First-principles data

With HSE06 hybrid DFT, we obtain for cubic YPd$_2$Ga (Fm$\bar{3}$m) (remark: without LO-TO splitting) a top zone-centre optical mode of 182 cm-1.

Calculations on rhombohedral Al$_2$B$_4$N$_5$As (R3) with DFT (PBEsol) (remark: without LO-TO splitting) yield a top zone-centre optical mode of 1182 cm-1.

Calculations on tetragonal Cu$_2$CaGeTe$_4$ (I$\bar{4}$2m) (under biaxial strain of -2.4% in the (100) plane) with r2SCAN meta-GGA (remark: without LO-TO splitting) yield a top zone-centre optical mode of 229 cm-1.

Calculations on tetragonal Ca$_6$AgAuGa$_4$ (I4/mmm) with DFT (PBEsol) (remark: without LO-TO splitting) yield a top zone-centre optical mode of 212 cm-1.

With MACE-MPA-0 (machine-learned potential), we obtain for tetragonal ordered Zr$_{0.5}$Ti$_{0.5}$NiGe$_2$ (P4mm) (at p = 20 GPa) (remark: without LO-TO splitting) a top zone-centre optical mode of 325 cm-1.

With DFT (PBEsol), we obtain for rhombohedral ZnSiN$_2$ (zinc silicon nitride) (R$\bar{3}$m) (at p = 2 GPa) (remark: without LO-TO splitting) a top zone-centre optical mode of 729 cm-1.

Calculations on CuCd2GaSe4 (I-4) (-3.6% biaxial strain in the (110) plane) with HSE06 hybrid DFT (remark: without LO-TO splitting) yield a top zone-centre optical mode of 257 cm-1.

Calculations on orthorhombic K$_3$H$_2$F (Immm) (at p = 4.5 GPa) with DFT (PBEsol) (remark: without LO-TO splitting) yield a top zone-centre optical mode of 825 cm-1.

With DFT (PBEsol), we obtain for orthorhombic ordered InP$_{0.4}$As$_{0.4}$Sb$_{0.2}$ (Imm2) (remark: without LO-TO splitting) a top zone-centre optical mode of 298 cm-1.

With r2SCAN+D3(BJ), we obtain for triclinic AlSeCl$_7$ (P1) (at p = 8 GPa) (remark: without LO-TO splitting) a top zone-centre optical mode of 581 cm-1.

With DFT (PBEsol), we obtain for orthorhombic Li$_2$H$_4$O$_2$BrI (Pmm2) (uniaxial strain ∥ [001]: -0.5%) (remark: without LO-TO splitting) a top zone-centre optical mode of 3350 cm-1.

Calculations on monoclinic SbTe$_2$ (C2/m) (at the lattice parameters of AsTe$_2$) with DFT-LDA (remark: without LO-TO splitting) yield a top zone-centre optical mode of 165 cm-1.

Calculations on LuScO3 (P21/m) with PET-OMat-S (machine-learned potential) (remark: without LO-TO splitting) yield a top zone-centre optical mode of 587 cm-1.

With PET-OMat-S (machine-learned potential), we obtain for NbNi6Cd (P4/mmm) (remark: without LO-TO splitting) a top zone-centre optical mode of 260 cm-1.

With PET-OMat-S (machine-learned potential), we obtain for In4GaP3As2 (Imm2) (remark: without LO-TO splitting) a top zone-centre optical mode of 315 cm-1.

With DFT (PBEsol), we obtain for tetragonal TiNbZn$_2$ (P4/mmm) (uniaxial strain ∥ [100]: -2%) (remark: without LO-TO splitting) a top zone-centre optical mode of 297 cm-1.

With BEEF-vdW, we obtain for trigonal MnTe$_2$ (manganese ditelluride) (P$\bar{3}$m1) (remark: without LO-TO splitting) a top zone-centre optical mode of 213 cm-1. As measured, MnTe2 (Pa-3) has a highest zone-centre phonon of 183 cm⁻¹ (single crystal, polarised Raman scattering).

Calculations on cubic Mg$_2$Sc$_6$N (Fm$\bar{3}$m) with HSE06 hybrid DFT (remark: without LO-TO splitting) yield a top zone-centre optical mode of 399 cm-1.

Calculations on B2 CoAl (Pm-3m) (+3% shear strain between [001] and [110]) with HSE06 hybrid DFT (remark: without LO-TO splitting) yield a top zone-centre optical mode of 364 cm-1.

Calculations on monoclinic In$_4$AlGaP$_2$As$_4$ (Cm) (under biaxial strain of -0.75% in the (001) plane) with r2SCAN meta-GGA (remark: without LO-TO splitting) yield a top zone-centre optical mode of 361 cm-1.

With DFT (PBEsol), we obtain for Fe5Ir (Cmmm) (remark: without LO-TO splitting) a top zone-centre optical mode of 312 cm-1.

Calculations on CsRb2TcO4 (I-4) with r2SCAN meta-GGA (remark: without LO-TO splitting) yield a top zone-centre optical mode of 799 cm-1.

Calculations on Ti2WAl (P4/mmm) with DFT (PBEsol) (remark: without LO-TO splitting) yield a top zone-centre optical mode of 316 cm-1.

With B3PW91, we obtain for tetragonal ordered Mg$_{0.5}$Zn$_{0.5}$BeS$_2$ (P$\bar{4}$2m) (remark: without LO-TO splitting) a top zone-centre optical mode of 560 cm-1.

With DFT (PBEsol), we obtain for trigonal ordered Mg$_{0.5}$Hg$_{0.5}$Se (P3m1) (at the lattice parameters of MgHgS$_2$) (remark: without LO-TO splitting) a top zone-centre optical mode of 345 cm-1.

With MACE-MPA-0 (machine-learned potential), we obtain for monoclinic Ta$_2$W$_2$CN$_3$ (Pm) (remark: without LO-TO splitting) a top zone-centre optical mode of 514 cm-1.

With r2SCAN meta-GGA, we obtain for cubic TiRh$_3$ (Pm$\bar{3}$m) (+3% uniaxial deformation along [001], cell otherwise fixed) (remark: without LO-TO splitting) a top zone-centre optical mode of 205 cm-1.

With DFT (PBEsol), we obtain for monoclinic IrSbP (P2$_1$/c) (under biaxial strain of +1.5% in the (001) plane) (remark: without LO-TO splitting) a top zone-centre optical mode of 451 cm-1.

With r2SCAN meta-GGA, we obtain for rhombohedral InGa$_6$P$_7$ (R3m) (under biaxial strain of -1% in the (0001) plane) (remark: without LO-TO splitting) a top zone-centre optical mode of 397 cm-1.

Calculations on orthorhombic Cs$_3$Au$_2$I (Immm) (uniaxial strain ∥ [001]: -1%) with HSE06 hybrid DFT (remark: without LO-TO splitting) yield a top zone-centre optical mode of 71 cm-1.

With HSE06 hybrid DFT, we obtain for hexagonal Mo$_2$SnC (P$\bar{6}$m2) (remark: without LO-TO splitting) a top zone-centre optical mode of 597 cm-1.

Calculations on rhombohedral Sn$_3$SSe$_5$ (R3) (shear strain of +1.2% between the [1$\bar{1}$00] and [11$\bar{2}$0] directions) with MACE-MPA-0+D3(BJ) (machine-learned potential) (remark: without LO-TO splitting) yield a top zone-centre optical mode of 270 cm-1.